Ru3Sn7 [Im-3m], Al substituting for Sn (7-fold site), 1 in 28; DFT (PBEsol) (remark: doubtful); substitutional energy: 0.19 eV
Sn₃S₅Se, point defect Bi_S (site 2 of 2) in a sheet, 1 out of 20; HISS (remark: doubtful: differences from other cells or methods may come from unequal k-meshes, smearings or other settings); calculated max. energy gap near E_F: 0.687 eV; calculated gap between the highest occupied and lowest unoccupied levels: 0.486 eV
Sn2Ge5C [P1]; DFT-LDA; volume: 21.9 Å^3/atom
K₄InCl₅ [I4/m]; PET-OMAD-S (machine-learned potential); Hill-averaged shear modulus G_H: 8.84 GPa; Hill Young's modulus E_H: 22.97 GPa; C11: 37.88 GPa; C12: 11.72 GPa; C13: 7.33 GPa; C33: 43.15 GPa
MnAgAl₂ [P4/mmm]; DFT (PBEsol); heat of formation: -0.18 eV per atom
Ba₃CaRu₂O₉ [P3̄m1], point defect Cu_Ru, x_Cu = 25%; r2SCAN meta-GGA (remark: doubtful: two programs disagree under PBEsol); relative variation of the volume per atom: 1.693 %
ordered Sn₀.₅Ge₀.₅Te [C2]; HSE06 hybrid DFT; calculated max. energy gap near E_F: 0.432 eV; calculated gap between the highest occupied and lowest unoccupied levels: 0.432 eV
Ag₃Au₃Cu [Imm2]; r2SCAN meta-GGA; volume: 16.6 Å^3/atom
Pd₈GaGe₂ [Immm], (001) slab, d_slab = 5.8 Å; HSE06 hybrid DFT; calculated E_gap: 0.00 eV
Mg₂Y [I4₁/amd], (001) slab, d_slab = 20.6 Å; mBEEF; electronic density of states near the Fermi level (within about 0.2 eV): 0.925 states/eV per atom
Fe₉AlGa₂ [P3̄m1]; mBEEF (remark: doubtful: it includes the strain energy of another functional's geometry); ΔH_mix relative to Fe₃Ga (Pm3̄m) and Fe₃Al (Pm3̄m): 1.333 meV per atom
TiTa₂V₃C₃ [P3m1]; PET-MAD-S 1.6 (machine-learned potential); incompressibility: 204 GPa
In₂Ge₂O₇ [Fd3̄m], point defect P_In, 1 out of 8; SevenNet-l3i5+D3(BJ) (machine-learned potential); substitutional energy: 2.18 eV
Zn₂PN₃ [Cm], point defect Te_Zn, 1 out of 12; HSE06 hybrid DFT; calculated max. energy gap near E_F: 2.520 eV; calculated gap between the highest occupied and lowest unoccupied levels: 2.520 eV; vs measured: undoped Zn2PN3 (Cmc21): band gap 3.7 eV (powder, diffuse reflectance)
ordered Ba₀.₅Ca₀.₅ZnGe [P3̄m1], (112̄0) slab, d_slab = 8.7 Å; DFT (PBEsol); vacuum work function: 3.21 eV
TlSnCl₃ [R3c], point defect S_Cl, 1 out of 18; HSE06 hybrid DFT; calculated max. energy gap near E_F: 2.010 eV; calculated gap between the highest occupied and lowest unoccupied levels: 0.000 eV
NbW₄ [C2/m], (110) slab, d_slab = 4.2 Å; HSE06 hybrid DFT; electronic density of states near the Fermi level (within about 0.2 eV): 0.656 states/eV per atom
MoRhPt [I4mm]; DFT (PBEsol); lowest q = 0 optical phonon frequency ν_opt (minus sign if imaginary): 119.4 cm-1
CeCuOTe [P4/nmm], (100) slab, d_slab = 4.0 Å; DFT (PBEsol); calculated E_gap: 0.00 eV
HfTiGe [P4/nmm], point defect Ti_Hf⁰, 24 atoms per supercell; HSE06 hybrid DFT; electronic density of states near the Fermi level (within about 0.4 eV): 0.596 states/eV per atom
CaPdAlSi2 [I-4m2], (100) surface, 6.1 Å film; MACE-MPA-0 (machine-learned potential); surface energy: 1.07 J/m²
Co₃Ru₃Ni₂Cu₆ [Amm2]; SevenNet-0 (machine-learned potential) (remark: doubtful: it relaxed to a cell whose proportions differ from the given one's by over 8%); heat of formation: 0.16 eV per atom
MnRhAsO [P4/nmm], point defect Nᵢ⁰, 32 atoms per supercell; HISS; net μ_spin per cell: 2.385 μ_B; max. atomic spin moment m_s: 4.273 μ_B
Sr₃Au₄Al₂ [C2/m]; HSE06 hybrid DFT; electronic density of states near the Fermi level (within about 0.4 eV): 0.447 states/eV per atom
Nb₂CuSi₂ [Immm], (010) slab, d_slab = 12.9 Å; HSE06 hybrid DFT; calculated E_gap: 0.00 eV
Hf4GaSnN2 [P-6m2], (11-20) surface, 8.0 Å film; HSE06 hybrid DFT; calculated E_gap: 0.00 eV
ordered In₀.₇₅Al₀.₂₅P₀.₇₅Sb₀.₂₅ [Cm], point defect Hᵢ⁰, 32-atom supercell, referenced to the pure elements; PET-MAD-S 1.6 (machine-learned potential); ΔE_f: 0.87 eV
Pd3Ni7 [C2/m], (100) surface, 12.7 Å film; PBEsol+DMFT; max. long-lived d moment (PM state): 0.809 μ_B; instantaneous d-shell moment (maximum over sites): 1.045 μ_B; quasiparticle mass renormalization: 3.001
MoRuNi, (010)-oriented slab, roughly 8 angstroms thick, using the ordered phase's crystallographic axes, outermost nickel atoms replaced by iridium; DFT (PBEsol); vacuum work function: 5.16 eV
Ca2Ir2GaSi [P4mm]; r2SCAN+SOC; electronic density of states near the Fermi level (within about 0.4 eV): 0.386 states/eV per atom
CaF2 [Fm-3m], Ni substituting for Ca, 1 in 8; B3LYP (remark: doubtful); calculated max. energy gap near E_F: 3.927 eV; vs measured: undoped CaF2 (Fm-3m): band gap 12.0 eV (298 K)
ordered Hg₀.₂₅Zn₀.₇₅Se₀.₇₅Te₀.₂₅ [P3m1], point defect Bi_Te, 1 out of 4; DFT (PBEsol) (remark: doubtful: the moment doesn't fit the electron count, so bands are partly filled on this k-mesh); net μ_spin per cell: 0.667 μ_B; max. atomic spin moment m_s: 0.121 μ_B